First-principles data

Formula & Symmetry & Case & Functional & Average volume per atom [Å3/atom] & lab value \\
\hline
BNO$_4$ & Pbcm & - & r²SCAN+rVV10 & 10.4 & - \\
BBaO$_{4}$Y & Amm2 & - & DFT-r2SCAN & 14.6 & - \\
PtWCl$_6$ & P$\bar{1}$ & - & r²SCAN+rVV10 & 22.8 & - \\
ZnAlN & Cc & - & DFT-r2SCAN & 12.3 & - \\
Bi$_2$VTe$_5$ & P$\bar{1}$ & - & r²SCAN+rVV10 & 32.1 & - \\
sodium metaniobate & Cmcm & - & DFT-r2SCAN & 11.8 & NaNbO3 (Pbcm): volume 11.88 Å³/atom (diffraction) \\
LiMgCrVO4 & P2/m & - & r²SCAN+U & 9.2 & - \\
CoGaAl$_2$ & P$\bar{3}$m1 & NM calculation & DFT-r2SCAN & 13.8 & - \\